DFT results

Crystal, Space group, Case, Theory, Result, observed
tetragonal Ni₃CdZn₂, P4/mmm, compare: mixture, RPBE, V_0 (RPBE) 13.57 Å³ per atom; formation energy computed using the RPBE functional -0.130 eV per atom, -
rhombohedral antimony(III) telluride, -, -, r²SCAN+D4, total magnetic moment per atom 0.00 Bohr magnetons per atom, -
tetragonal ordered AgBr₀.₅Cl₀.₅, P4/mmm, -, DFT (r2SCAN), volume 22.8 Å³ per atom, -
monoclinic Cd₂ZnBr₆, Cm, -, r²SCAN+rVV10, crystallographic density D_x 5.02 g cm⁻³; cohesive energy of the solid 2.46 eV per atom, -
orthorhombic La₂SnS₅, Pbam, -, "r²SCAN, averaged at 300 K", mean hole effective mass m_h* 0.70 mₑ, -
rhombohedral LiScTe₂, R3̄m, -, r²SCAN+rVV10, formation energy from the elements -1.38 eV per atom, -
cubic PdIn₂, Fm3̄m, -, "r²SCAN, from the optical spectrum", plasma frequency ω_p of the free electrons 8.20 eV, -
orthorhombic Y₂P₄O₁₃, C222₁, -, DFT (r2SCAN), total magnetic moment per atom 0.00 Bohr magnetons per atom, -
triclinic In₂W₂O₇, P1̄, -, DFT (r2SCAN), calculated Kane energy E_P of the lowest direct interband transition 1.13 eV, -
V2GaC, P63/mmc, -, DFT (r2SCAN), volume 11.8 Å³ per atom, -
CsPdTe2, Cmce, -, hybrid DFT (HSE06), calculated VBM–CBM gap 1.31 eV, -
delafossite AgRhO₂, -, temperature: 300, DFT (r2SCAN), proportion of heat-carrying phonon scattering due to four-phonon interactions in an r2SCAN BTE calculation at 300 K 16 %; thermal-conductivity-weighted median phonon mean free path at 300 K from r2SCAN BTE calculations 91.3 nm; lattice thermal conductivity enhancement on isotopic purification at 300 K (r2SCAN) 1.0 %, -
zinc-blende mercury(II) oxide, -, -, optB86b-vdW, volume 18.0 Å³ per atom, HgO (Imm2): volume 16.13 Å³/atom (diffraction)
tetragonal vanadium(V) oxide (V₂O₅), P4/n, -, DFT (r2SCAN), total magnetic moment per atom 0.00 Bohr magnetons per atom, -
RbC3, P-3m1, -, DFT (r2SCAN), total magnetic moment per atom 0.00 Bohr magnetons per atom, -
orthorhombic Ba₂Ru₂Ge, Immm, "wavelength: 633, thickness: 10", "PBEsol, from the optical spectrum", plasma frequency ω_p of the free electrons 3.82 eV, -
trigonal ScSiTe₃, P3̄1m, -, hybrid DFT (HSE06), calculated VBM–CBM gap 1.24 eV, -
rhombohedral Sr₂Mg₁₇, R3̄m, "wavelength: 350, thickness: 10", DFT-PBEsol, "b* 0.00; C* (CIE L*C*h) 0.00; planar-surface α_s 17 %; T_vis (daylight, 10 nm thick film) 28 %; width of the spectral range with hyperbolic behavior 0.00 eV; difference in %R between polarizations (λ = 350 nm) 1 points", -
rhombohedral Ra₃Sn₂Te₂, R3̄m, -, vdW-DF3-opt2, formation energy from the elements -1.20 eV per atom, -
tetragonal Li₉Cu₅Si₅, I4̄, -, DFT (r2SCAN), crystallographic density D_x 3.62 g cm⁻³; formation energy with respect to competing phases 27 meV atom⁻¹; cohesive energy of the solid 3.25 eV per atom; density of states at the Fermi level 0.28 per eV per atom, -
orthorhombic MoGaB, Cmcm, -, "PBEsol, Reuss's bound at 300 K", PBEsol Reuss bulk modulus K_R at 300 K 213.5 GPa, -
rhombohedral CaAg₂Sn₂Te₄, R3̄m, -, DFT-PBE, calculated VBM–CBM gap 0.74 eV, -
tetragonal Tl₄SnTe₂Se, I4cm, -, DFT (r2SCAN), volume 32.6 Å³ per atom, -
orthorhombic CsK₃AuBi, Cmcm, -, DFT (r2SCAN), crystallographic density D_x 4.56 g cm⁻³; formation energy with respect to competing phases 53 meV atom⁻¹; cohesive energy of the solid 1.91 eV per atom, -
tetragonal TlGe₂IBr₄, I4/mcm, -, "an optimally tuned hybrid (PBE-based, with a spin-orbit correction)", "calculated E_g,dir − E_g,fund (OT hybrid functional) 0.03 eV", -
CaFeAgAs2, P21/c, -, DFT (r2SCAN), site magnetic moment (max.) 3.20 μB; saturation magnetization 0.00 T; energy gain of the FM state over the most stable alternative spin configuration -328 meV per magnetic atom, -
tetragonal Na₂Pb₅Sn, P4/mmm, -, "PET-OMAD, harmonic (on a structure that the potential relaxed and DFT didn't)", "lowest zone-center optical phonon frequency (MLIP, imaginary shown as negative) 35 cm-1; ω_max(Γ) (MLIP, no LO-TO splitting) 150 cm-1; lowest phonon frequency at cell-doubling wavevectors from a machine-learning potential (negative if imaginary) 21 cm-1; imaginary soft-mode frequency from an ML potential (most negative value, 0 if none) 0 cm-1; maximum phonon frequency (machine-learning potential) 153 cm-1; MLIP-predicted mean phonon wavenumber 74 cm-1", -
orthorhombic K₃S₃Cl, Ama2, -, "at 0 K, r²SCAN+rVV10", maximum clamped Pockels coefficient r^S 3.11 pm/V; max. n³r^S 17.1 pm/V; maximum clamped electro-optic figure of merit n³r/ε (ε along the field) 2.44 pm/V, -
hexagonal NaBa₂Cu₃As₃, P6̄2m, "wavelength: 1550, thickness: 10", DFT (r2SCAN), minimum plasma energy over polarizations 0.38 eV; energy width ΔE of the transparent range above the lowest plasmon resonance 0.15 eV; optical reflectance for 1550 nm light 56 %; plasmonic figure of merit −ε′/ε″ at 1550 nm 0.44; lightness L* 71; CIELAB a* -13, -
trigonal Sn₃SeI₂Br₂, P3̄m1, -, DFT (r2SCAN), high-frequency dielectric constant 8.09, -
cubic PuPt₄Ge₁₂, Im3̄, -, DFT-PBEsol, site magnetic moment (max.) 5.14 μB; saturation magnetization 0.00 T; magnitude of the spin polarisation P at the Fermi energy 0.0 %; energy gain of the FM state over the most stable alternative spin configuration -13 meV per magnetic atom, -
monoclinic Na₂LiBP₂, P2₁/c, -, r²SCAN+rVV10, formation energy from the elements -0.50 eV per atom, -